DFT results

compound & space group & system & theory & remark & calculated band gap [eV] & experimental value \\
\hline
trigonal Au$_{3}$PdSb$_{6}$ & P3m1, no. 156 & - & r²SCAN & - & 0.00 & - \\
orthorhombic aluminum tetraoxycarbide & Cmc2$_{1}$, no. 36 & sheared by +2.25% between the [010] and [100] axes & HSE06 & - & 5.19 & - \\
TiAl3-type InPd$_{3}$ & I4/mmm, no. 139 & (001) plane strained biaxially by -3% & MS2 & - & 0.00 & - \\
monoclinic C$_{6}$I$_{2}$N$_{4}$Te$_{2}$ & P2$_{1}$/c, no. 14 & at 6 GPa & LDA & - & 0.00 & - \\
rhombohedral RhCuF$_{6}$ & R$\bar{3}$, no. 148 & - & HSE06 & - & 0.97 & - \\
trigonal Ni$_{2}$RhIr$_{7}$ & P3m1, no. 156 & - & HSE06 & - & 0.00 & - \\
Al5PAs4 & R-3m & - & HSE06 & - & 0.00 & - \\
AgBiS2 & R3m & - & MN15 & doubtful: it relaxed to a cell whose proportions differ from the given one's by over 8% & 3.63 & AgBiS2 (alloy, Fm-3m): band gap = 0.98 eV (295 K, UV-Vis-NIR absorption) \\